At the r2SCAN+rVV10 level, As2Te3 (C2/m) (remark: without LO-TO splitting) shows a highest optical phonon frequency at Γ of 203 cm-1. In the lab, As2Te3 (C2/m) shows a highest zone-centre phonon of 200 cm⁻¹ (alpha, monoclinic, powder, 300 K, Raman spectroscopy). According to r2SCAN, Al5PAs4 (R3m) has a harmonic mean of the directional hole effective masses of 0.294 mₑ. According to rev-vdW-DF2, AlNbSb2Cl2 (P2/m, no. 10) has an electronic DOS in a window of about ±0.2 eV centered on the Fermi energy of 0.640 states/eV per atom. According to PBE, Sc2AlBiO6 (R3, no. 146) (R3-type order, 25% pairs of dissimilar atoms) has a computed VBM–CBM gap of 2.78 eV.